Calculated properties

LuNiGe2Si (space group Cmmm) was studied in DFT-r2SCAN, where its average volume per atom equals 17 Å³/atom.
Within DFT-r2SCAN, NaZr2N3 (space group #12) is found to have an average volume per atom of 12 Å³/atom.
Within DFT-r2SCAN, CsAg2VO4 (space group #121) is found to have an average volume per atom of 17 Å³/atom.
Within DFT-r2SCAN, Li3GaAs2 (space group Cmce) is found to have an average volume per atom of 18 Å³/atom.
Within DFT-r2SCAN, La2O2(CN2) (space group P-3m1) is found to have an average volume per atom of 17 Å³/atom.
Within DFT-r2SCAN, AlVO4 (space group #2) is found to have an average volume per atom of 12 Å³/atom.
Experimentally, TiSb (P63/mmc) has a volume of 22.91 Å³/atom (diffraction). NiAs-type TiSb (space group #194) was studied in r²SCAN+rVV10, where its average volume per atom equals 22 Å³/atom.
Within DFT-r2SCAN, SmTm (space group #227) is found to have an average volume per atom of 32 Å³/atom.
Within r²SCAN+rVV10, Ba2SrCl6 (space group P-62m) is found to have an average volume per atom of 27 Å³/atom.
Within r²SCAN+rVV10, LiZrPdTl (space group #216) is found to have an average volume per atom of 17 Å³/atom.
In the lab, RbBe2(BO3)F2 (C2) shows a volume of 12.54 Å³/atom (diffraction). Within DFT-r2SCAN, RbBe2(BO3)F2 (space group R-3c) is found to have an average volume per atom of 12 Å³/atom.
VGa3 (space group I4/mmm) was studied in DFT-PBE, where its average volume per atom equals 15 Å³/atom.
Zr6Ti4Sb7 (space group P-31m) was studied in DFT-r2SCAN, where its average volume per atom equals 21 Å³/atom.
In experiments on NaLiTe (Pnma), the volume is 25.07 Å³/atom (diffraction). Within DFT-r2SCAN, NaLiTe (space group #186) is found to have an average volume per atom of 24 Å³/atom.
Within r²SCAN+rVV10, Hf2Te4O11Cl2 (space group P-1) is found to have an average volume per atom of 17 Å³/atom.
As measured, CuCl (P63mc) has a volume of 21.25 Å³/atom (diffraction). rocksalt CuCl was studied in DFT-r2SCAN, where its average volume per atom equals 16 Å³/atom.
Zr4O2N3F3 (space group #1) was studied in r²SCAN+D4, where its average volume per atom equals 12 Å³/atom.
Within DFT-r2SCAN, CaTa2(BO3)4 (space group P-1) is found to have an average volume per atom of 12 Å³/atom.
Within DFT-r2SCAN, ZnAlAsTe (space group #160) is found to have an average volume per atom of 26 Å³/atom.
Tl2IBr (space group #166) was studied in r²SCAN+rVV10, where its average volume per atom equals 39 Å³/atom.
Within DFT-r2SCAN, VCrSi4 (space group Cmmm) is found to have an average volume per atom of 12 Å³/atom.
As measured, Ni(OH)2 (P-3m1) has a volume of 7.80 Å³/atom (293 K, diffraction). Within DFT-r2SCAN, Ni(OH)2 (space group P-3m1) is found to have an average volume per atom of 8 Å³/atom.
Within DFT-PBEsol, Li2Hg3 (space group #127) is found to have an average volume per atom of 19 Å³/atom.
CsGaI4 (space group #121) was studied in r²SCAN+rVV10, where its average volume per atom equals 50 Å³/atom.
Experiment gives K2SnCl6 (P4/mnc) a volume of 27.61 Å³/atom (diffraction). monoclinic K2SnCl6 was studied in r²SCAN+rVV10, where its average volume per atom equals 27 Å³/atom.
Th3O4Br4 (space group C2/m) was studied in DFT-r2SCAN, where its average volume per atom equals 25 Å³/atom.
As measured, LiPt (P-6m2) has a volume of 13.62 Å³/atom (diffraction). Within DFT-r2SCAN, LiPt (space group #194) is found to have an average volume per atom of 14 Å³/atom.
SiCH2Br2 (space group #40) was studied in r²SCAN+rVV10, where its average volume per atom equals 19 Å³/atom.
Within DFT-r2SCAN, Li3TbTl4 (space group #229) is found to have an average volume per atom of 23 Å³/atom.
Ca3La2Ge3 (space group #193) was studied in DFT-PBE, where its average volume per atom equals 30 Å³/atom.
Zr4Tc3Pt (space group #229) was studied in DFT-r2SCAN, where its average volume per atom equals 18 Å³/atom.
Ag2ZnI4 (space group #82) was studied in r²SCAN+rVV10, where its average volume per atom equals 34 Å³/atom.